| compound | symmetry | system | method | remark | mean atomic volume [Å^3/atom] | observed |
|---|---|---|---|---|---|---|
| GeSiO4 | Cmmm | - | LDA+U | - | 8 | - |
| CuLiBr₂ | P4̄m2, tetragonal | -0.75% biaxial strain in the (001) plane | PBE+D3(BJ) | - | 22 | - |
| SnGeSi | Imm2, orthorhombic | +1.6% biaxial strain in the (100) plane | GFN1-xTB (tight binding) | - | 26 | - |
| Zr₂Hf₂C₃N | R3̄m, rhombohedral | - | PET-MAD-S 1.6 (machine-learned potential) | - | 13 | - |
| RuNbB | P6̄2m, hexagonal | - | DFT-LDA | - | 12 | - |
| SnZrCs₄I₁₂ | R3̄m, rhombohedral | +0.75% biaxial strain in the (11-20) plane | GGA-PBE | - | 49 | - |
| NiPSe₃ | R3, rhombohedral | -1.5% biaxial strain in the (0001) plane | r²SCAN+rVV10 | - | 21 | - |
| V₂Nb₃Ta₃N₈ | P3m1, trigonal | -2.4% biaxial strain in the (0001) plane | MACE-MPA-0 (machine-learned potential) | - | 10 | - |
| rocksalt ZrN | Fm3̄m, cubic | +0.75% biaxial strain in the (001) plane | AM05 | - | 12 | unstrained ZrN (Fm-3m): volume = 11.99 Å³/atom (diffraction) |
| Ta2NS | Amm2 | +1.2% uniaxial strain along [010] | GGA-PBEsol | - | 14 | - |
| SiC | P6̄m2, hexagonal | - | GGA-PBEsol | - | 9 | SiC (R3m): volume = 10.33 Å³/atom (diffraction) |
| tetragonal CsO₂ | - | at 1.5 GPa | PET-OMAD-S (machine-learned potential) | - | 21 | CsO2 (I4/mmm) at ambient pressure: volume = 24.55 Å³/atom (diffraction) |
| AlGaN₂ | Pmc2₁, orthorhombic | - | revPBE+D3 | - | 11 | - |
| Nb₃TaP₄ | C2, monoclinic | - | GGA-PBEsol | - | 16 | - |
| Pt₂Co₃Mn₃ | P4mm, tetragonal | +1.2% uniaxial strain along [110] | PET-OMat-S (machine-learned potential) | not the ground state | 13 | - |
| LuMn4Al8 | I4/mmm | at 8 GPa | r²SCAN | - | 13 | - |
| BiIn₃Ag₃Sb | Pm, monoclinic | - | r²SCAN | - | 25 | - |
| CdLi₂SiSe₄ | I4̄, tetragonal | - | PBEsol+D3(BJ) | - | 23 | - |
| brannerite-type V₂CuO₆ | C2/m, monoclinic | - | GGA-PBEsol | not the ground state | 11 | - |
| MoTiNbN₃ | Amm2, orthorhombic | -0.8% biaxial strain in the (001) plane | optB88-vdW | - | 10 | - |
| PbRuO3 | R3m | - | GGA-PBE | not the ground state | 13 | - |
| B2 AlRh | Pm3̄m, cubic | at 3 GPa | rSCAN | - | 13 | - |
| Ti₂LaKO₆ | Amm2, orthorhombic | -1% uniaxial strain along [100] | PET-OMAD-S (machine-learned potential) | - | 12 | - |
| MnAg₂SiO₄ | P3̄m1, trigonal | +1.5% biaxial strain in the (0001) plane | PBE+D3(BJ) | - | 13 | - |
| Al₅V | R3̄c, rhombohedral | +2% biaxial strain in the (0001) plane | GGA-PBE | - | 16 | - |
| Ga₃InO₆ | Cm, monoclinic | +1% biaxial strain in the (001) plane | GFN1-xTB (tight binding) | - | 12 | - |
| Be4Te3Se | P-43m | - | PET-OMAD-S (machine-learned potential) | - | 21 | - |
| Cd₂SrSb₂ | P3̄m1, trigonal | - | GGA-PBE | - | 31 | volume = 30.04 Å³/atom (diffraction) |
| Hg₆PAs₃ | R3̄m, rhombohedral | - | r²SCAN | - | 26 | - |
| 10H-ZnS | - | +1.5% uniaxial strain along [0001] | PET-MAD-S 1.6 (machine-learned potential) | - | 20 | unstrained ZnS (10-layer polytype, P63mc): volume = 19.76 Å³/atom (diffraction) |
| W2CSi | R-3m | at 1.5 GPa | GGA-PBEsol | - | 13 | - |
| Cu2Co2AsSb | P4mm | - | PET-OMat-S (machine-learned potential) | - | 14 | - |